Computed values

We ran HSE03 on PdAu2In2 in P-3m1 and found that its computed bandgap is 0.0 eV.

When Li2ReS3 in R-3c, no. 167 is calculated with PBEsol, the computed bandgap is 0.0 eV.

We ran HSE06 on triclinic ordered RbSbTe$_{0.5}$Se$_{1.5}$ in #1 and found that its computed bandgap is 2.0 eV.

We ran HSE06 on tetragonal CsSn$_2$Br$_5$ in #140 (under uniaxial strain of +3% in the [110] direction, other dimensions fixed) and found that its computed bandgap is 3.2 eV. In the lab, unstrained CsSn2Br5 (I4/mcm) shows a band gap of 3.3 eV (powder, diffuse reflectance).